DFT results

In experiments on CrBr2 (C2/m), the density is 4.356 g/cm³.
Task: estimate the r²SCAN+U+rVV10 result for CrBr2 (Pnnm).
Answer: density 4.38 g/cm³

Q: What does LDA against the same structure give for ScLiCs2Br6 (Fm-3m) (compare: structure)?
A: The energy in LDA above the lower structure in its try's report is 5 meV per atom.

Q: What does r²SCAN+rVV10 give for NiCs2I4 (Cmcm)?
A: The largest atomic moment is 1.41 μB, the magnetisation is 0.00 T and the lead of parallel spins over the best other order is -21 meV per magnetic atom.

Q: What does r²SCAN+rVV10 give for ordered H3O5K0.75Na0.25S (Pc)?
A: The formation energy is -1.47 eV per atom.

Experiment gives PbBrF (P4/nmm) a volume of 22.10 Å³/atom (diffraction).
Q: What does HSEsol give for PbBrF (Pnma)?
A: The volume is 22.9 Å³ per atom.

Q: What does r2SCAN give for V2Li3O5 (C2/m)?
A: The volume is 8.4 Å³ per atom.

Q: What does r²SCAN+U give for Al2VO8P (C2)?
A: The volume is 16.2 Å³ per atom.

Task: estimate the r2SCAN result for Zr5Zn3 (P63/mcm).
Answer: theoretical band gap 0.00 eV